| Crystal | Symmetry | System | Functional | Remark | Volume [Å³/atom] | experimental value |
|---|---|---|---|---|---|---|
| Ga3Mg2 | R-3m | - | PET-OMat-S (machine-learned potential) | - | 19.7 | - |
| Al2HgSe2Te2 | C2 | - | DFT-r2SCAN | - | 29.6 | - |
| Au2RbKCs2P2 | Pm | at 2 GPa | DFT-PBEsol | - | 28.8 | - |
| V3NbTa | Cm | at 12 GPa | DFT-r2SCAN | - | 14.4 | - |
| Sc4As3S | Cmmm | ε_biax = +2% in the (001) plane | HISS | - | 20.2 | - |
| ZnCdK2P2 | P-6m2 | - | DFT (LDA) | - | 24.2 | - |
| GaTlLi2Te4 | I-4 | uniaxially strained by -2% along [001] | PBEsol+D3(BJ) | - | 29.7 | - |
| AuGeAs | P3m1 | - | DFT-HSE06 | - | 19.1 | - |
| Sr4ZnAu | P4/mmm | - | r2SCAN+rVV10 | - | 37.4 | - |
| VPO5 | P4/nmm | - | rVV10 | - | 11.7 | VPO5 (Pnma): volume = 11.87 Å³/atom (diffraction) |
| TaTiVCu | Ama2 | - | BEEF-vdW | - | 15.3 | - |
| CaHgC4N4S4 | I-4 | - | DFT-r2SCAN | doubtful: two programs disagree under PBEsol | 20.2 | - |
| AuK2BrCl3 | Amm2 | - | DFT-HSE06 | - | 31.9 | - |
| InAl5As6 | P-31m | uniaxially strained by -1% along [1-100] | DFT-HSE06 | - | 18.8 | - |
| Ga2In4P3As3 | P3m1 | at 4 GPa | r2SCAN+rVV10 | - | 23.7 | - |
| Li2ClBr | R-3m | - | DFT-HSE06 | - | 18.6 | - |
| Pb2S3 | R-3m | - | r2SCAN+rVV10 | - | 24.4 | - |
| InScN2 | Cm | - | DFT-PBEsol | - | 14.7 | - |
| Ga3NiY3Si2 | P-62m | - | DFT-r2SCAN | - | 18.7 | - |
| MgNbGa2 | P4/mmm | - | DFT-PBEsol | - | 16.2 | - |
| NbAgCo4 | F-43m | - | PET-OMat-S (machine-learned potential) | - | 12.8 | - |
| NO2 | P-1 | at 4 GPa | optB86b-vdW | - | 10.7 | NO2 (P21/c) at ambient pressure: volume = 13.54 Å³/atom (228 K, diffraction) |
| NiPtCoMn | Pmmm | ε_biax = +1.5% in the (001) plane | optB86b-vdW | - | 12.3 | - |
| Li3SbSe3S | Cm | - | vdW-DF3-opt2 | - | 24.1 | - |